Simulation summary

crystal & symmetry & case & method & remark & result & experimental value \\
\hline
Al4N3P & R3m & - & MS0 & - & density of states N(E) averaged over approximately EF ± 0.2 eV 0.080 states/eV per atom & - \\
L10 VIr & P4/mmm & - & BLYP & - & density of states N(E) averaged over approximately EF ± 0.2 eV 1.190 states/eV per atom; mean magnitude of the group velocity on the Fermi surface 4.129 10⁵ m/s; G_Hill 98.84 GPa; VRH Young's modulus 261.2 GPa; c11 413.4 GPa; c12 116.7 GPa & - \\
LaVGeN & P4/nmm & on the lattice of LaNiGeN & r2SCAN & - & density of states N(E) averaged over approximately EF ± 0.2 eV 0.519 states/eV per atom & - \\
hR24-tungsten triboride & R-3m & - & rVV10 & - & density of states N(E) averaged over approximately EF ± 0.2 eV 0.098 states/eV per atom & - \\
orthorhombic Sc2Ni2Zn & Immm & -0.75% biaxial strain in the (010) plane & EV93 & - & density of states N(E) averaged over approximately EF ± 0.2 eV 0.644 states/eV per atom & - \\
monoclinic Sc6C2N & C2/m & on the lattice of Y6C2N & PBEsol & - & density of states N(E) averaged over approximately EF ± 0.2 eV 1.234 states/eV per atom & - \\
orthorhombic YbCuIn2 & Cmcm & - & r2SCAN & doubtful & density of states N(E) averaged over approximately EF ± 0.2 eV 2.095 states/eV per atom & - \\
Co2B & P63/mmc & - & HSE06 & - & density of states N(E) averaged over approximately EF ± 0.2 eV 0.172 states/eV per atom; spin polarisation in the vicinity of the Fermi level 10.72 %; maximum spin magnetic moment on a single atom 1.646 Bohr magnetons & Co2B (tetragonal CuAl2-type, I4/mcm): ordered moment = 0.8 μB (for Co) \\
hexagonal NbAg2 & P6/mmm & +2.25% shear strain between [0001] and [1-100] & r2SCAN & - & density of states N(E) averaged over approximately EF ± 0.2 eV 0.287 states/eV per atom; mean magnitude of the group velocity on the Fermi surface 5.169 10⁵ m/s; energy relative to the unstrained structure 1.020 meV per atom; σ_shear 0.855 GPa & - \\
rhombohedral Ag3CuSe2 & R32 & -1.5% biaxial strain in the (11-20) plane & PBEsol & - & density of states N(E) averaged over approximately EF ± 0.2 eV 0.053 states/eV per atom; energy relative to the unstrained structure 2.871 meV per atom; mean biaxial stress (tension positive) -1.512 GPa & - \\
tetragonal HfAu4 & I4/m & on the lattice of TiAu4 & r2SCAN & - & density of states N(E) averaged over approximately EF ± 0.2 eV 0.244 states/eV per atom & - \\
monoclinic SnGeSi4C4 & Cm & - & HSE06 & - & density of states N(E) averaged over approximately EF ± 0.2 eV 0.058 states/eV per atom & - \\
monoclinic Hf2VWC4 & C2/m & on the lattice of Hf2NbWC4 & r2SCAN & - & density of states N(E) averaged over approximately EF ± 0.2 eV 0.376 states/eV per atom & - \\
tetragonal LuGa2Al2 & I4/mmm & - & r2SCAN & - & density of states N(E) averaged over approximately EF ± 0.2 eV 0.376 states/eV per atom & - \\
trigonal Sc4Sb2GeP & P-3m1 & - & PBEsol & - & density of states N(E) averaged over approximately EF ± 0.2 eV 0.343 states/eV per atom; G_Hill 37.17 GPa; VRH Young's modulus 96.71 GPa; c11 105.0 GPa; c12 56.10 GPa; c13 72.05 GPa & - \\
rhombohedral Li3In2 & R-3m & +0.5% biaxial strain in the (0001) plane & LAK & - & density of states N(E) averaged over approximately EF ± 0.2 eV 0.194 states/eV per atom & - \\
tetragonal CuV2Si2 & P4/mbm & - & PBEsol+SOC & - & density of states N(E) averaged over approximately EF ± 0.2 eV 1.083 states/eV per atom & - \\
orthorhombic YSc2Ge4 & Immm & - & HISS+SOC & - & density of states N(E) averaged over approximately EF ± 0.2 eV 0.247 states/eV per atom & - \\
PbSe & Pm-3m & at 4 GPa & HSE06 & doubtful & density of states N(E) averaged over approximately EF ± 0.2 eV 0.250 states/eV per atom & - \\
NiAg2Al3 & P3m1 & on the lattice of NiAg2In3 & PBEsol & - & density of states N(E) averaged over approximately EF ± 0.2 eV 0.433 states/eV per atom & - \\
tetragonal MoPt4Ni3 & I4/mmm & at 6 GPa & GAM & - & density of states N(E) averaged over approximately EF ± 0.2 eV 1.319 states/eV per atom & - \\
cubic ScNi2 & Fd-3m & - & HSEsol & - & density of states N(E) averaged over approximately EF ± 0.2 eV 0.433 states/eV per atom & - \\
monoclinic Au4Ag2Bi3 & C2/m & - & vdW-DF-cx & - & density of states N(E) averaged over approximately EF ± 0.2 eV 0.379 states/eV per atom & - \\
HfNiGa & P-62m & -1.5% biaxial strain in the (0001) plane & r2SCAN & - & density of states N(E) averaged over approximately EF ± 0.2 eV 0.367 states/eV per atom; energy relative to the unstrained structure 4.874 meV per atom; mean biaxial stress (tension positive) -2.366 GPa & - \\